According to r2SCAN+rVV10, Cs2RbZn3H9 (space group R-3m, no. 166) has a cell volume per atom of 14.0 A^3/atom.
At the r2SCAN+SOC level, τ-MnAl (space group P4/mmm, no. 123) (-0.5% uniaxial strain along [100]) shows a magnetic moment per atom of 1.36 Bohr magnetons per atom.
At the PET-OMAD-S (machine-learned potential) level, Si3Se4 (space group C2/m, no. 12) shows a formation energy per atom of -0.15 eV/atom.
At the r2SCAN meta-GGA level, LiRhF4 (space group Cmmm, no. 65) (+1.2% uniaxial strain along [010]) (remark: without LO-TO splitting) shows a top zone-centre optical mode of 572 1/cm.
At the r2SCAN meta-GGA level, ordered LiCl0.75Br0.25 (space group Pm-3m, no. 221) (+2.4% biaxial strain in the (001) plane) shows a lowest zone-centre optic mode frequency (negative when imaginary) of 50.93 1/cm.
At the SCAN level, Ti3Ga (space group Pm-3n, no. 223) shows a DOS near EF (about ±0.2 eV) of 1.145 states/eV per atom.
According to HSE06 hybrid DFT, Mg2Hg2ZnS5 (space group R3m) has a computed Eg (direct) of 1.492 eV and a harmonic average of the effective mass of holes over crystal directions of 0.431 m_e.
At the DFT (PBEsol) level, α-Sn (+4.5% biaxial strain in the (001) plane) shows a lowest zone-centre optic mode frequency (negative when imaginary) of 169.0 1/cm, a lattice thermal conductivity (κxx + κyy + κzz)/3 at 300 K of 15.23 W/m·K, a κL perpendicular to c at 300 K of 16.46 W/m·K, a lattice contribution to the c-axis thermal conductivity at 300 K of 12.79 W/m·K and an isotopically pure lattice thermal conductivity κ_pure at 300 K, averaged over x, y and z of 15.93 W/m·K. Experimentally, unstrained Sn (I41/amd) has a thermal conductivity of 62.2 W/(m K) (solid metal) and a thermal conductivity of 74 W/(m K) (in the basal plane, 300 K). Experimentally, unstrained Sn (β (white tin), I41/amd) has a thermal conductivity of 0.527 W/(cm K) (single crystal, along c, 273.2 K).
At the BLYP level, GaPbIO6 (space group P312) shows a computed energy gap of 1.40 eV.
According to DFT (PBEsol), Fe2Ga (space group I4/mcm, no. 140) has a magnetic moment per atom of 1.52 Bohr magnetons per atom.
At the WC level, Zr2Ti3VO2 (space group Imm2) shows a computed energy gap of 0.00 eV.
According to r2SCAN meta-GGA, Sc2AlN3 (space group P-3m1, no. 164) (-1% biaxial strain in the (0001) plane) has a strain component in the direction normal to (0001) of 0.371 %.
At the r2SCAN meta-GGA level, CeZn2GaAl (space group Imm2, no. 44) shows a lowest zone-centre optic mode frequency (negative when imaginary) of 88.03 1/cm.
At the DFT (PBEsol) level, LiZrIrGe (space group F-43m, no. 216) shows a harmonic average of the effective mass of holes over crystal directions of 0.640 m_e, a Voigt–Reuss–Hill shear modulus of 74.16 GPa, a Young's modulus E in the Hill approximation of 193.0 GPa, an elastic stiffness constant C11 of 221.8 GPa and an elastic stiffness constant C12 of 132.1 GPa.
According to DFT (PBEsol), YScCu2O2S2 (space group P4mm, no. 99) (remark: without LO-TO splitting) has a top zone-centre optical mode of 559 1/cm.
According to DFT-LDA, RbLi2BiBr3Cl3 (space group P1, no. 1) (-0.5% biaxial strain in the (100) plane) has an energy relative to the unstrained structure of 0.123 meV/atom and an avg. in-plane stress (+ = tension) of -0.141 GPa.
According to PBEsol on HSE06 bands + spin-orbit coupling, GaAl2P3 (space group P3m1) (-2.4% uniaxial strain along [0001]) (remark: doubtful) has a 300 K mobility of holes in the loading direction of 656.4 cm²/(V s) and an average hole mobility perpendicular to the stress at 300 K of 123.0 cm²/(V s).
At the SOGGA11 level, VCrB2 (space group Amm2) (at 10 GPa) shows a cell volume per atom of 8.8 A^3/atom.
At the DFT (PBEsol) level, B2 RuHf (space group Pm-3m, no. 221) shows a cell volume per atom of 16.4 A^3/atom. In experiments on it, the volume is 16.90 Å³/atom (diffraction).
According to rev-vdW-DF2, Al5Si (space group P-62m) has a cell volume per atom of 16.3 A^3/atom.
At the DFT (PBEsol) level, ZrZnSb2 (space group Amm2, no. 38) shows a lowest zone-centre optic mode frequency (negative when imaginary) of 71.99 1/cm.
According to r2SCAN meta-GGA, BiTaO4 (space group Cm) has a lattice constant a of 11.80 Å, a lattice constant b of 3.921 Å, a cell parameter along the c axis of 3.974 Å, a D_calc of 8.224 g/cm3, a nearest-neighbor distance averaged over all atoms of 1.965 Å and a conventional unit cell angle β of 94.67 °. As measured, BiTaO4 (phase not stated) has a density of 9.149 g/cm³ (from XRD lattice parameters).
At the DFT (PBEsol) level, Cd2BrCl5 (space group C2) shows a formation energy per atom of -0.85 eV/atom.
According to r2SCAN-L, ordered Cd0.5Hg0.5PbS0.5Te1.5 (space group Pm, no. 6) has a cell volume per atom of 37.3 A^3/atom.
According to DFT (PBEsol), Ba2Au2Sn (space group Immm, no. 71) (+1.5% biaxial strain in the (100) plane) has a lowest zone-centre optic mode frequency (negative when imaginary) of 50.55 1/cm.
At the PET-MAD-S 1.6+D3(BJ) (machine-learned potential) level, Ba2CN2Br2 (space group C2/m, no. 12) (-1.5% biaxial strain in the (001) plane) shows an energy relative to the unstrained structure of 1.737 meV/atom and an avg. in-plane stress (+ = tension) of -0.693 GPa.
According to SG4, Au3Zn2Al (space group Cmmm, no. 65) has a DOS near EF (about ±0.2 eV) of 0.214 states/eV per atom.
At the HSE06 hybrid DFT level, NaIrTe2 (space group P63/mmc) (-1.5% biaxial strain in the (0001) plane) shows a computed energy gap of 1.01 eV.
At the PET-OMAD-S (machine-learned potential) level, PtAu4 (space group I4/m, no. 87) (+0.75% biaxial strain in the (100) plane) shows an energy relative to the unstrained structure of 0.498 meV/atom and an avg. in-plane stress (+ = tension) of 0.657 GPa.
At the PET-OMAD-S (machine-learned potential) level, InGa5BP7 (space group R3m, no. 160) (on the lattice of InGa5BAs7) (remark: without LO-TO splitting) shows a top zone-centre optical mode of 646 1/cm.
At the PET-OMAD-S (machine-learned potential) level, Sc3ZrO (space group Pm-3m, no. 221) shows a bulk modulus B of 86 GPa.
At the DFT (PBEsol) level, Ba2CoGa (space group R3m, no. 160) (+0.5% uniaxial strain along [11-20]) shows a cell volume per atom of 33.2 A^3/atom.